scheelite-type BaWO4 (space group I41/a) was studied in HSE12s, where its theoretical band-gap energy equals 6.4 eV.
MgPd3 (space group Pmmn) was studied in r2SCAN, where its theoretical band-gap energy equals 0.0 eV.
Within HSE06, Br1 O2 Sb1 Sr1 (space group P21/m) is found to have a theoretical band-gap energy of 4.3 eV.
Ag1 Hf2 Mg1 Pd2 Zr2 (space group P4mm) (1 + 1 superlattice) was studied in LDA, where its theoretical band-gap energy equals 0.0 eV.
Fe1 Mg1 Pt2 (space group Pmmm) was studied in OFR2, where its theoretical band-gap energy equals 0.0 eV.
FeCoNiPt (space group Pmm2) (1 + 1 superlattice) was studied in PBEsol, where its theoretical band-gap energy equals 0.0 eV.
When La1 Lu1 O3 (Pnma) is measured, the optical gap is 5.6 eV (at an unstated temperature, on a single crystal). Within HSE06, La1 Lu1 O3 (space group P2/c) (2 + 2 superlattice) is found to have a theoretical band-gap energy of 5.3 eV.
Rb1 S2 Sc1 (space group R3m) was studied in HSE06, where its theoretical band-gap energy equals 2.9 eV.
Within r2SCAN, Cr2TiTe2Se2 (space group P21/m) (2 + 2 superlattice) is found to have a theoretical band-gap energy of 0.0 eV.
Within r2SCAN, L12 NbCo3 is found to have a theoretical band-gap energy of 0.0 eV.
Ta4AuGa (space group I422) was studied in r2SCAN, where its theoretical band-gap energy equals 0.0 eV.
Fe6 Mo1 W1 (space group C2/m) (2 + 2 superlattice) was studied in PBEsol, where its theoretical band-gap energy equals 0.0 eV.